Computed values

* trigonal Mg₂Pb₂SSe₃ (P3m1, #156): r2SCAN harmonic mean of the directional hole effective masses 0.593 m0
* trigonal NaLaTe₂ (P3̄m1, #164): r2SCAN cell volume per atom 35 Å^3/atom
* rhombohedral Ca₃Sc₄O₉ (R3, #146): rigid-ion Morse (force field) bulk modulus B_0 149 GPa
* monoclinic Ca₆Si₂SO (C2/m, #12): HISS calculated electronic band gap 1.3 eV
* Pt2InGa (P4/mmm): optPBE-vdW (remark: without LO-TO splitting) highest optical phonon frequency at Γ 168 cm⁻¹
* cubic MnNiPtAl (F4̄3m, #216): HSE06 cell volume per atom 14 Å^3/atom
* rhombohedral magnesium sulfide (R3m, #160): HISS cell volume per atom 23 Å^3/atom; vs measured: MgS (Fm-3m): volume 17.61 Å³/atom (diffraction)
* tetragonal Sc₃Ir₂Ag (P4/mmm, #123): HSE06 heat of formation -0.9 eV/atom
* monoclinic tritin tetroxide (P2₁/c, #14): r2SCAN+rVV10 lowest optical phonon frequency at Γ (imaginary shown as negative) 77.24 cm⁻¹
* Ba2FeH6 (Fm-3m): PBEsol+DMFT largest lasting magnetic moment of any d shell in the paramagnetic regime 0.001 μB, largest unscreened (instantaneous) d-shell local moment 1.257 μB
* tetragonal Y₃Zn₂Si (P4/mmm, #123): HSE06 bulk modulus B_0 67 GPa
* tetragonal Au₂AgGa (I4/mmm, #139): PET-OMat-S (machine-learned potential) (remark: doubtful: it relaxed to a cell whose proportions differ from the given one's by over 8%; without LO-TO splitting) highest optical phonon frequency at Γ 137 cm⁻¹
* tetragonal TaAl₅ (P4/mmm, #123): HSE06 heat of formation -0.1 eV/atom
* w-boron arsenide, -4.5% [0001] uniaxial strain, lateral dimensions fixed: r2SCAN strain energy 37.33 meV per atom, uniaxial tensile stress (negative in compression) -20.23 GPa
* Ga7P4As3 (R3m): PBEsol cell volume per atom 21 Å^3/atom
* rhombohedral CoPdNi₂ (R3m, #160): PBEsol elastic tensor component C12 164.7 GPa, elastic tensor component C13 137.9 GPa, elastic tensor component C33 379.6 GPa, elastic tensor component C44 75.45 GPa, maximum local spin moment 1.843 μB, Poisson's ratio (Voigt–Reuss–Hill average) 0.319